formula; space group; system; theory; remark; volume per atom [Å3/atom]; experiment
B1 CZr; -; -; rev-vdW-DF2; -; 13.1; volume 12.98 Å³/atom (298 K, diffraction)
Co2NiSi3Ti3; #38; biaxial ε∥ = +1.5%, (001) plane; SevenNet-l3i5 (machine-learned potential); -; 13.2; -
In3O6Sc; #164; -; DFT (PBEsol); -; 13.0; -
CrMg2MoO8; #119; -; r2SCAN meta-GGA; doubtful; 11.8; -
Al3GaSe4; I422; at 3 GPa; PET-OMat-S (machine-learned potential); -; 21.9; -
layered CoLiO2; -; -; DFT (PBEsol); -; 7.9; volume 8.04 Å³/atom (298 K, diffraction)
AsGa4P2Sb; #82; biaxial ε∥ = +1.6%, (110) plane; GFN1-xTB (tight binding); -; 24.8; -
FeGe2; Fmmm; -; DFT (PBEsol); -; 13.8; -
S2Se3Sn8Te3; #25; biaxial ε∥ = -2%, (010) plane; DFT (PBE); -; 28.9; -
beta′-AgZn; Pm-3m; -; MS2; -; 15.1; volume 15.72 Å³/atom (diffraction)
CoPd3Pt4Si8; #6; under uniaxial strain of +3.6% in the [100] direction; PET-OMat-S (machine-learned potential); -; 14.9; -
P2RuZn; #160; -; PET-OMat-S (machine-learned potential); -; 19.1; -
IrPdSi2; #31; biaxial ε∥ = -1.5%, (001) plane; DFT (PBEsol); -; 14.1; -
ordered PtGe0.25Si0.75; #36; -; AM05; -; 15.1; -
hexagonal Na3Sb; -; biaxial ε∥ = +1.5%, (0001) plane; PBE+D3(BJ); -; 28.7; unstrained Na3Sb (P63/mmc): volume 29.48 Å³/atom (diffraction)
LaMoP3; Ama2; at 1 GPa; DFT (PBEsol); -; 22.7; -
Zr2MoN3; P-3m1; -2.4% uniaxial strain along [0001]; PET-OMat-S (machine-learned potential); -; 11.3; -
FePt3; #123; under uniaxial strain of +0.8% in the [100] direction; DFT-LDA; -; 14.1; unstrained FePt3 (Pm-3m): volume 14.42 Å³/atom (diffraction)
MgO3Zn2; #186; under uniaxial strain of +1.6% in the [1-100] direction; PET-OMAD-S (machine-learned potential); -; 11.9; -
WMoSe4; P-6m2; +3% biaxial strain in the (0001) plane; PET-MAD-S 1.6+D3(BJ) (machine-learned potential); -; 21.8; -
GaLiO2; #123; under uniaxial strain of +0.8% in the [001] direction; LAK; -; 8.6; unstrained GaLiO2 (Pna21): volume 10.75 Å³/atom (diffraction)
NiAs-type STi; -; -; DFT-LDA; -; 13.9; volume 15.18 Å³/atom (diffraction)
Ge2Na2Se5; #63; under uniaxial strain of -2.4% in the [010] direction; MACE-MPA-0 (machine-learned potential); -; 28.6; unstrained Ge2Na2Se5 (Cmcm): volume 27.66 Å³/atom (diffraction)
CaMg7Si4; #215; -; DFT (PBE); -; 22.5; -
Cd8S4Se3Te; Pm; +2% uniaxial strain along [001]; DFT (PBE); -; 28.8; -
Cl5F3Mg4; #215; -; PET-MAD-S 1.6 (machine-learned potential); -; 17.0; -
InGa3N4; Cm; -; DFT (PBEsol); -; 12.4; -
α-Ga2O3; #167; biaxial ε∥ = +1%, (0001) plane; PET-OMAD-S (machine-learned potential); -; 9.8; unstrained Ga2O3 (C2/m): volume 10.44 Å³/atom (273 K, diffraction)
I3K6N; #225; -; PET-MAD-S 1.6 (machine-learned potential); -; 43.3; -
Pb3S2Se2Zn; #156; -; MACE-MPA-0 (machine-learned potential); -; 32.7; -
Co3Cu2Pt2; #139; -; PET-OMat-S (machine-learned potential); -; 12.6; -
bcc Fe; -; -; EAM (force field); -; 11.8; volume 11.64 Å³/atom (10 K, diffraction)